formula & space group & case & functional & volume per atom [Å3/atom] & observed \\
\hline
wurtzite GaP & P63mc & - & PBEsol & 20.1 & GaP (F-43m): volume = 20.24 Å³/atom (diffraction) \\
SrK$_{2}$Sb$_{2}$O$_{7}$ & I4/mmm, tetragonal & - & MACE-MPA-0 (machine-learned potential) & 15.0 & - \\
Al$_{4}$Co$_{3}$Ir & P4/mmm, tetragonal & - & WC & 11.9 & - \\
YPt2B2C & I4/mmm & +2% uniaxial strain along [001] & r²SCAN+SOC & 12.9 & - \\